Calculated properties

formula	symmetry	case	method	remark	result	experiment
Si₃Ge₂Sn	Imm2	-	PBE	-	lattice constant a 4.061 Å; lattice constant b 4.067 Å; lattice constant c 17.30 Å; density 4.049 g/cm³; mean distance to the nearest neighbour 2.460 Å; shortest distance from Sn to its first shell of neighbours 2.581 Å	-
C (carbon)	-	freestanding sheet	LDA	-	work function 4.49 eV	-
ZrTiO4	Pmma	-	r²SCAN	-	mean electron mass 0.78 m_e	-
NbC (niobium carbide)	P6₃/mmc	-	PBEsol	-	volume 12.9 Å³/atom	NbC (Fm-3m): volume 11.16 Å³/atom (diffraction)
TaNbAsP	Imm2	-1.5% biaxial strain in the (001) plane	PBE	-	mean Fermi velocity 3.349 10⁵ m/s; energy relative to the unstrained cell 8.293 meV/atom; mean in-plane stress, positive in tension -5.186 GPa	-
ZnCd₃Se₄	P2₁	uniaxial strain ∥ [001]: +1.5%, transverse dimensions constant	PBE	-	hole mass (harmonic mean over directions) 0.198 m_e; energy relative to the unstrained cell 1.423 meV/atom; uniaxial stress, positive in tension 1.082 GPa	-
Ga2SeS	-	sheet, +3% biaxial strain in its plane	HSE06@PBE	doubtful	ionization energy 6.27 eV	-
CdZnSe₂	P3m1	(0001) in-plane biaxial strain of +3.6%, no out-of-plane cell relaxation	r²SCAN	-	calculated band gap 1.05 eV	unstrained CdZnSe2 (alloy, F-43m): band gap 2.1 eV (experimental value quoted from Adachi's 2009 compilation)
HgZnSSe	R3m	+2% uniaxial strain parallel to [112̄0]	MACE-MPA-0 (machine-learned potential)	-	volume 25.5 Å³/atom	-
Al₃PAsSb	P3m1	+1% uniaxial strain parallel to [112̄0]	PBE	-	mean transverse strain -0.239 %	-
HfZrO₄ (HZO)	P4̄m2	biaxially strained by +1.2% in the (001) plane	BLYP	-	volume 12.1 Å³/atom	-
BiNbLi₂O₆	R3̄	biaxially strained by +1.5% in the (0001) plane	PBE	-	mean electron mass 0.73 m_e	-
rock-salt lead selenide	Fm3̄m	-0.8% uniaxial strain parallel to [110]	LDA	-	lowest optical phonon at the zone centre (negative if imaginary) 30.95 cm⁻¹	-
anatase TiO2	I41/amd	-	PBEsol	-	hole mass (harmonic mean over directions) 1.409 m_e	hole mass 0.8 m_e (anatase, 298 K)
SnCsI₂Br perovskite	P4/mmm	-	B3PW91	-	calculated smallest direct gap 1.356 eV	SnCsI2Br (alloy, Pm-3m): band gap 1.37 eV (film, optical absorption onset)
AlIn₃P₄	R3m	-	GFN1-xTB (tight binding)	-	volume 25.1 Å³/atom	-